Computed values

Q: What does DFT-PBEsol give for Ni2 Pd3 Pt1 Si3 (space group #38) (-2% uniaxial deformation along [001])?
A: The longest distance from Pt to its first shell of neighbours is 2.418 Å and the mean transverse strain is 0.828 %.

Task: estimate the DFT-PBEsol result for Ba2ZnReO6 (space group Fm-3m).
Answer: volume 13.2 Å³ per atom

Q: What does DFT-PBE give for As1 Bi2 O8 V1 (space group #82)?
A: The hole mass (harmonic mean over directions) is 1.189 m_e.

Task: estimate the BLYP result for a 2D sheet of Pb1 Pt1 Se4 (constrained to the SnPtSe<sub>4</sub> lattice).
Answer: electron affinity 5.02 eV

Task: estimate the r2SCAN+rVV10 result for Mo1 S6 Se2 W3 (space group #44).
Answer: calculated smallest direct gap 1.320 eV

Q: What does MACE-MPA-0 (machine-learned potential) give for MgZnO2 (space group P3m1) (-3% uniaxial strain along [11-20])?
A: The volume is 12.1 Å³ per atom.

Q: What does DFT-PBEsol give for Co1 Fe1 Ni1 Pt1 (space group #10)?
A: The lattice constant a is 4.359 Å, the lattice constant b is 2.632 Å, the lattice constant c is 4.418 Å, the density is 12.69 g/cm³, the mean distance to the nearest neighbour is 2.546 Å and the β of the conventional cell is 107.9 °.

Q: What does PW91 give for SnPbGe2 (space group P-4m2)?
A: The density of states within about 0.2 eV of the Fermi level is 0.085 states/eV per atom.

Q: What does DFT-PBEsol give for Hf1 O4 Si1 (space group #5)?
A: The volume is 23.3 Å³ per atom.
Experimentally, Hf1 O4 Si1 (I41/amd) has a volume of 10.73 Å³/atom (diffraction).

Task: estimate the WC result for O8 Si1 W1 Zr2 (space group #160) (+2.25% uniaxial deformation along [0001]) (remark: doubtful: the average over energy may be far from the value at the Fermi level itself, and can even change the other way).
Answer: density of states within about 0.4 eV of the Fermi level 0.316 states/eV per atom

Q: What does PBE+D3(BJ) give for W3ReSe8 (space group P-6m2) (at 1.5 GPa) (remark: doubtful: the average over energy may be far from the value at the Fermi level itself, and can even change the other way)?
A: The density of states within about 0.4 eV of the Fermi level is 0.247 states/eV per atom.

Q: What does DFT-PBEsol give for Ba1 Hf1 O6 Sn1 Sr1 (space group #216)?
A: The calculated smallest direct gap is 3.885 eV.

Q: What does DFT-PBEsol give for Na3 Nb2 O9 Ta1 (space group #8)?
A: The volume is 12.3 Å³ per atom.

Task: estimate the DFT-PBE result for Fe2 Pt1 Ru1 (space group #123).
Answer: net magnetic moment 0.00 μB per atom

Task: estimate the DFT-PBE result for Co1 Ru1 (space group #166).
Answer: density 10.66 g/cm³, mean distance to the nearest neighbour 2.584 Å, lattice constant a 2.621 Å, lattice constant c 12.56 Å and mean distance from the Ru site to its 12 nearest neighbours 2.602 Å

Task: estimate the PET-OMat-S (machine-learned potential) result for Al1 N5 Sc2 Y2 (space group #8).
Answer: lowest optical phonon at the zone centre (negative if imaginary) -245.4 cm⁻¹

Task: estimate the PET-MAD-S 1.6+D3(BJ) (machine-learned potential) result for Sb1 Sc1 Se2 Te1 (space group #160).
Answer: elastic constant C44 23.75 GPa and Poisson's ratio (Hill average) 0.233

Task: estimate the DFT (LDA) result for C1 Ca1 O3 (space group #150).
Answer: calculated band gap 4.89 eV

Q: What does DFT-PBE give for Co3 Ni1 Si4 (space group #146) ((0001) plane strained biaxially by -1.5%)?
A: The calculated band gap is 0.00 eV.

Task: estimate the rev-vdW-DF2 result for a 2D sheet of Ge1 Se1 Sn1 Te1 (uniaxial strain ε<sub>xx</sub> = +1.6%, x ∥ shortest lattice vector).
Answer: energy relative to the unstrained cell 0.848 meV/atom and uniaxial stress, positive in tension 0.736 N/m

Q: What does DFT-PBEsol give for In1 P1 S4 (space group #82) ((100) plane strained biaxially by +1.5%) (remark: without LO-TO splitting)?
A: The highest zone-center phonon frequency is 541 cm⁻¹.

Task: estimate the DFT (LDA) result for O4 Sn1 Zr1 (space group #164) ((0001) plane strained biaxially by -0.75%).
Answer: energy relative to the unstrained cell 2.013 meV/atom and mean in-plane stress, positive in tension -3.321 GPa

Task: estimate the DFT-PBEsol result for a 2D sheet of Cl1 O1 Ti1.
Answer: work function 5.19 eV

Q: What does HSE06@PBE give for Ba3CaTa2O9 (space group P63/mmc)?
A: The calculated smallest direct gap is 5.433 eV.